Computed values

crystal & space group & case & theory & remark & electron affinity [eV] & experiment \\
\hline
Ge2BiSbTe5 & Cm & (010) surface, 12.1 Å film & DFT (PBEsol) & - & 4.10 & - \\
lead selenide & Cmcm, orthorhombic & sheet, thickness of 2 layers & DFT (PBEsol) & - & 3.47 & PbSe (Fm-3m): electron affinity = 4.2 eV \\
InRbBr$_{4}$(010) surface & P2$_{1}$/c, monoclinic & d$_{slab}$ = 3.6 Å & HSE06@PBE & - & 3.62 & - \\
lead bromide & P3m1, trigonal & sheet, thickness of 4 layers & DFT-LDA & doubtful & 4.66 & - \\
PtTiSi(110) surface & F-43m, cubic & d$_{slab}$ = 10.4 Å & optB88-vdW & - & 3.89 & - \\
ordered GaSe$_{0.5}$S$_{0.5}$ & P6$_{3}$mc, hexagonal & sheet, number of layers: 1 & HSE06@PBE & doubtful & 3.26 & - \\
SnGeSi$_{4}$(010) surface & Imm2, orthorhombic & H-terminated 4.0 Å slab & DFT (PBE) & - & 3.28 & - \\
ordered Ga$_{0.8}$Al$_{0.2}$P(100) surface & Imm2, orthorhombic & d$_{slab}$ = 3.9 Å & revPBE & - & 3.56 & - \\
tin monosulfide(110) surface & Pnma, orthorhombic & d$_{slab}$ = 3.8 Å & HSE06@PBE & - & 4.01 & SnS (Pnma): electron affinity = 3.65 eV (single crystal, 300 K, XPS and IPES) \\
K2NiF4-type barium orthostannate(001) surface & - & d$_{slab}$ = 19.9 Å & r2SCAN+D3(BJ) & - & 0.83 & - \\
Sr2ZrTiO6 & I4/m & (100) surface, 5.7 Å film & DFT (PBE) & - & 1.86 & - \\
MoSSe & P6$_{3}$mc, hexagonal & sheet, thickness of 3 layers & PBE+D3(BJ) & doubtful & 3.59 & - \\
diamond cubic Si & Fd-3m & (001) surface, 6.8 Å film, hydrogen-capped & DFT (PBE) & - & 3.61 & - \\
4H-tin disulfide & - & sheet, thickness of 3 layers & PBE+D3(BJ) & - & 5.31 & SnS2 (P-3m1): electron affinity = 4.16 eV (single crystal, 300 K, slight surface contamination, possible band bending, XPS and IPES) \\
tantalum pentoxide(010) surface & Cmmm, orthorhombic & d$_{slab}$ = 19.5 Å & DFT (PBEsol) & - & 4.79 & Ta2O5 (phase not stated): electron affinity = 3.3 eV \\
geikielite (MgTiO3) & R-3 & (0001) surface, 9.4 Å film & r2SCAN meta-GGA & - & 1.65 & - \\
Sn2GeSi & C2/m & (110) surface, 6.1 Å film, hydrogen-capped & DFT (PBE) & - & 3.58 & - \\
β-gallium oxide(100) surface & C2/m, monoclinic & d$_{slab}$ = 18.2 Å & DFT (PBEsol) & - & 5.16 & electron affinity = 4 eV (single crystal, (100) face, photoemission spectroscopy) \\
ordered Mg$_{0.5}$Hg$_{0.5}$S(11-20) surface & R3m, rhombohedral & d$_{slab}$ = 8.1 Å & DFT-LDA & - & 4.57 & - \\
BiSbS$_{3}$ & R3m, rhombohedral & sheet, number of layers: 1 & DFT-LDA & doubtful & 5.44 & - \\
ordered Sn$_{0.5}$Ge$_{0.5}$S$_{2}$ & - & sheet & DFT (PBE) & - & 5.47 & - \\
2H-cadmium iodide & - & sheet, thickness of 2 layers & LAK & - & 3.60 & - \\
TlTaS3 & Pnma & (010) surface, 7.1 Å film & DFT (PBEsol) & - & 3.92 & - \\
BiScSe2Te & R3m & sheet, 2 layers & PBE+D3(BJ) & doubtful & 5.63 & - \\